Ru4CoIr7 in C2, -2.4% uniaxial strain along [010] / r2SCAN / lattice constant a: 8.916 angstrom / unit cell dimension b: 7.863 angstrom / length of lattice vector c: 4.681 angstrom / D_calc: 18.57 g/cm³ / average nearest-neighbor distance: 2.602 angstrom / shortest Ru nearest-neighbour distance: 2.594 angstrom
Hf3Ta4TiSi4 in Amm2, +2% (001) biaxial strain / r2SCAN / lattice constant a: 5.221 angstrom / unit cell dimension b: 9.030 angstrom / length of lattice vector c: 8.783 angstrom / D_calc: 11.38 g/cm³ / average nearest-neighbor distance: 2.639 angstrom / shortest Ta nearest-neighbour distance: 2.657 angstrom
CrHfF6 in I4/mmm / PBEsol / lattice constant a: 5.630 angstrom / length of lattice vector c: 8.557 angstrom / D_calc: 4.217 g/cm³ / average nearest-neighbor distance: 1.974 angstrom / shortest Cr nearest-neighbour distance: 1.979 angstrom / longest Cr bond length in the first coordination shell: 1.979 angstrom
NbW4Mo5 in P4/mmm / r2SCAN / lattice constant a: 3.173 angstrom / length of lattice vector c: 15.88 angstrom / D_calc: 13.59 g/cm³ / average nearest-neighbor distance: 2.740 angstrom / shortest W nearest-neighbour distance: 2.731 angstrom / longest W bond length in the first coordination shell: 2.751 angstrom
Ru5Pt4 in I4/mmm, +3% uniaxial strain along [110] / r2SCAN / lattice constant a: 8.271 angstrom / length of lattice vector c: 3.805 angstrom / D_calc: 16.42 g/cm³ / average nearest-neighbor distance: 2.658 angstrom / shortest Pt nearest-neighbour distance: 2.664 angstrom / longest Pt bond length in the first coordination shell: 2.906 angstrom
Mn2N in Pnnm / r2SCAN / lattice constant a: 4.382 angstrom / unit cell dimension b: 4.923 angstrom / length of lattice vector c: 2.786 angstrom / D_calc: 6.845 g/cm³ / average nearest-neighbor distance: 1.956 angstrom / shortest N nearest-neighbour distance: 1.956 angstrom; vs measured: Mn2N (phase not stated): density = 6.572 g/cm³ (X-ray density)
Ta2AsP in Imm2, Imm2-ordered, unlike-pair fraction 50% / r2SCAN / lattice constant a: 3.361 angstrom / unit cell dimension b: 3.401 angstrom / length of lattice vector c: 34.79 angstrom / D_calc: 11.72 g/cm³ / average nearest-neighbor distance: 2.551 angstrom
In2Ga3Al3As8 in P3m1 / HSE06 / lattice constant a: 4.076 angstrom / length of lattice vector c: 26.88 angstrom / D_calc: 4.806 g/cm³ / average nearest-neighbor distance: 2.480 angstrom / shortest Al nearest-neighbour distance: 2.469 angstrom / longest Al bond length in the first coordination shell: 2.483 angstrom
Nb5Mn in P4/mmm / r2SCAN / lattice constant a: 3.196 angstrom / length of lattice vector c: 9.821 angstrom / D_calc: 8.597 g/cm³ / average nearest-neighbor distance: 2.760 angstrom
AuAgCl6 in P312, +0.75% (0001) biaxial strain / HSE06 / lattice constant a: 6.296 angstrom / length of lattice vector c: 5.863 angstrom / D_calc: 4.271 g/cm³ / average nearest-neighbor distance: 2.387 angstrom / shortest Cl nearest-neighbour distance: 2.337 angstrom / longest Cl bond length in the first coordination shell: 2.736 angstrom
BaPdF5 in Immm / r2SCAN / lattice constant a: 4.390 angstrom / unit cell dimension b: 6.715 angstrom / length of lattice vector c: 8.932 angstrom / D_calc: 4.272 g/cm³ / average nearest-neighbor distance: 2.066 angstrom / shortest Ba nearest-neighbour distance: 2.529 angstrom
Mn4Co3Ni in I4/mmm / PBEsol / lattice constant a: 4.001 angstrom / length of lattice vector c: 11.31 angstrom / D_calc: 8.348 g/cm³ / average nearest-neighbor distance: 2.445 angstrom
Sr10N4SeS3 in P1, -1% biaxial strain in the (010) plane / HSE06 / lattice constant a: 7.349 angstrom / unit cell dimension b: 7.456 angstrom / length of lattice vector c: 9.370 angstrom / D_calc: 4.082 g/cm³ / average nearest-neighbor distance: 2.635 angstrom / shortest S nearest-neighbour distance: 2.942 angstrom
V5Se4 in I4/m, at 12 gigapascals / r2SCAN / lattice constant a: 9.037 angstrom / length of lattice vector c: 3.229 angstrom / D_calc: 7.185 g/cm³ / average nearest-neighbor distance: 2.416 angstrom / shortest Se nearest-neighbour distance: 2.392 angstrom / longest Se bond length in the first coordination shell: 2.605 angstrom
RaCrS2 in P4/nmm, ferromagnetic / r2SCAN / lattice constant a: 4.678 angstrom / length of lattice vector c: 9.313 angstrom / D_calc: 5.577 g/cm³ / average nearest-neighbor distance: 2.643 angstrom
As4Se2S3 in C2/c, uniaxial strain ε = -1.2% along [100] / r²SCAN+D3(BJ) / lattice constant a: 9.868 angstrom / unit cell dimension b: 11.15 angstrom / length of lattice vector c: 8.773 angstrom / D_calc: 4.034 g/cm³ / average nearest-neighbor distance: 2.297 angstrom / shortest Se nearest-neighbour distance: 2.358 angstrom
Tl3AsSe3 (thallium arsenic selenide) in R3m, uniaxial strain ε = +1.5% along [1-100] / PBEsol / lattice constant a: 9.899 angstrom / length of lattice vector c: 6.940 angstrom / D_calc: 7.877 g/cm³ / average nearest-neighbor distance: 2.699 angstrom / shortest Se nearest-neighbour distance: 2.414 angstrom / longest Se bond length in the first coordination shell: 2.417 angstrom; vs measured: unstrained Tl3AsSe3 (R3m): a = 9.8, c = 7.08 Å, density = 7.83 g/cm³
Sr2BiI in R-3m / r2SCAN / lattice constant a: 4.918 angstrom / length of lattice vector c: 23.68 angstrom / D_calc: 5.132 g/cm³ / average nearest-neighbor distance: 3.384 angstrom
C30H36Br2N2O4 in P-1, at 1 gigapascals / r²SCAN+D3(BJ) (remark: doubtful: two programs disagree under rVV10) / lattice constant a: 4.281 angstrom / length of lattice vector c: 18.11 angstrom / ΔV/V0: -6.864 %; vs measured: C30H36Br2N2O4 (P-1): a = 4.681, b = 8.334, c = 18.206 Å (153 K, X-ray diffraction, on the paper's own axes)
KCN (potassium cyanide) in R3m, at 5 gigapascals / HSE06 / lattice constant a: 5.021 angstrom / length of lattice vector c: 6.868 angstrom / D_calc: 2.163 g/cm³ / average nearest-neighbor distance: 1.703 angstrom / shortest K nearest-neighbour distance: 2.772 angstrom / longest K bond length in the first coordination shell: 2.968 angstrom; vs measured: KCN (Fm-3m) at ambient pressure: density = 1520 kg/m³ (289 K)
Sc5NiAg4 in P4/mmm / r2SCAN / lattice constant a: 3.304 angstrom / length of lattice vector c: 17.41 angstrom / D_calc: 6.246 g/cm³ / average nearest-neighbor distance: 2.894 angstrom
GaBN2 in P-4m2 / HSE06 / lattice constant a: 2.815 angstrom / length of lattice vector c: 4.209 angstrom / D_calc: 5.402 g/cm³ / average nearest-neighbor distance: 1.703 angstrom / shortest N nearest-neighbour distance: 1.640 angstrom / longest N bond length in the first coordination shell: 1.640 angstrom
Ni2Fe2Co2Pd in Pm, Pm-ordered, unlike-pair fraction 46% / PBEsol / lattice constant a: 4.362 angstrom / unit cell dimension b: 2.539 angstrom / length of lattice vector c: 14.46 angstrom / D_calc: 9.465 g/cm³ / average nearest-neighbor distance: 2.474 angstrom / β (conventional cell): 96.41 degrees
SrSnS2 in Amm2 / PBEsol / lattice constant a: 4.266 angstrom / unit cell dimension b: 3.971 angstrom / length of lattice vector c: 11.32 angstrom / D_calc: 4.683 g/cm³ / average nearest-neighbor distance: 2.708 angstrom / minimum distance from Sn to any other atom: 2.481 angstrom